DFT results

According to PBE, NbTi2N3 (I4/mmm, tetragonal) has a formation energy from the elements of -1.46 eV atom⁻¹.

According to r²SCAN, TiHf2N3 (Immm, orthorhombic) (remark: doubtful: it includes the strain energy of another functional's geometry) has an energy relative to the composition-weighted average of HfN and TiN in their Fm-3m forms of 4.124 meV per atom.

According to PBE, a 2D sheet of PbSe has a direction-averaged hole mass mh (harmonic mean) of 0.137 m₀.

At the PBE level, magnesium replacing sodium (Mg_Na) in MnNaO2 (P2/c, monoclinic) (substituted fraction x = 1/8) (remark: doubtful) shows a total spin moment per cell of 0.426 μB and a maximum site-projected spin moment of 3.669 μB.

According to PBEsol, Nb2ScYO8 (P2, monoclinic) has a formation energy from the elements of -3.20 eV atom⁻¹.

At the LDA level, wurtzite InP (P63mc, hexagonal) shows a calculated energy band gap of 0.64 eV. As measured, InP (P63mc) has a band gap of 1.42 eV (nanostructure, 300 K, photoluminescence).

According to LDA, CdZn2S3 (Cmc21, orthorhombic) has a volume per atom of 20.4 A^3/atom.

According to r2SCAN+D4, S (Pm-3m, cubic) has a bulk modulus of 92 GPa. Experimentally, S (orthorhombic, Fddd) has a bulk modulus of 7.61 GPa.

At the HSE06@PBE level, a neutral carbon-site vacancy (V_C) (site 8 of 8) in SnSi7C8 (Cm, monoclinic) (supercell size: 32 atoms) shows a calculated largest gap near EF of 0.504 eV.

At the GW (G₀W₀@PBE) level, AlGa3N4 (P-43m) shows a calculated energy band gap of 3.35 eV. When Al0.25Ga0.75N (alloy) is measured, the optical gap is 4.2 eV (film, nanostructure, 10 K, approximate absorption edge, waveguide layer in GaN quantum dot heterostructure, photoluminescence excitation).

According to r2SCAN+D3(BJ), a sheet of SnGeBi4Te8 (Cm) (2 layers) has a calculated energy band gap of 0.00 eV.

At the PBE+D3(BJ) level, a 2D sheet of PtAsBr (P3m1, trigonal) (2 layers thick) (remark: doubtful) shows an electron affinity of 4.00 eV.

According to PBE+D3(BJ), a sheet of Al2TeSe (R3m) (2 layers) has a calculated energy band gap of 1.40 eV.

According to revPBE, zirconium replacing hafnium (Zr_Hf) in delta-HfN (with 12.5% zirconium) has an electronic DOS in a window of about ±0.4 eV centered on the Fermi energy of 0.295 states/eV per atom.

According to LDA, a neutral Ge vacancy (next to 1 C) in Ge3C (R3m) (28-atom cell) has an electronic DOS in a window of about ±0.4 eV centered on the Fermi energy of 0.169 states/eV per atom.

According to PBEsol, a neutral silicon-site vacancy (V_Si) (site 1 of 2) in SnGeSi2O8 (Imm2, orthorhombic) (supercell size: 36 atoms, reference: pure elements) has an E_f of 14.00 eV.

According to LDA, TaAs(100) surface (I41md, tetragonal) (thickness t = 6.8 Å) has a surface energy per unit area of 2.62 J m⁻².

According to PBE, nitrogen replacing oxygen (N_O) in RhO2 (P42/mnm, tetragonal) (substituted fraction x = 1/16) has an energy of substitution of 2.31 eV.

According to LDA, a sheet of AlB5N6 (Cm) (2 layers) (remark: doubtful) has an ionization potential (IP) of 5.89 eV.

According to HSE06, AlGaInAs3(11-20) surface (P3m1, trigonal) (thickness t = 8.3 Å) has an electron affinity of 3.69 eV.

According to PBE+D4, ZnCdSSe (R3m, rhombohedral) has a calculated largest gap near EF of 0.584 eV and a calculated energy separation between the highest filled and lowest empty states of 0.584 eV. In the lab, Cd0.5Zn0.5S0.5Se0.5 (wurtzite, P63mc) shows a band gap of 2.45 eV (film, 300 K, optical transmission).

At the PBE level, ZrTe2 (P-3m1, trigonal) shows an electronic DOS in a window of about ±0.2 eV centered on the Fermi energy of 0.328 states/eV per atom and an average band velocity magnitude at EF of 5.355 10⁵ m/s.

At the PBEsol+D3(BJ) level, zincblende CdTe(110) surface (thickness t = 4.7 Å) (remark: doubtful: it includes the strain energy of another functional's geometry) shows a surface energy per unit area of 0.44 J m⁻².

According to LAK, a neutral silicon-site vacancy (V_Si) (8-fold site) in Sr5Si3 (I4/mcm, tetragonal) (Si-rich limit, 32-atom supercell) (remark: doubtful: it includes the strain energy of another functional's geometry) has an E_f of 1.66 eV.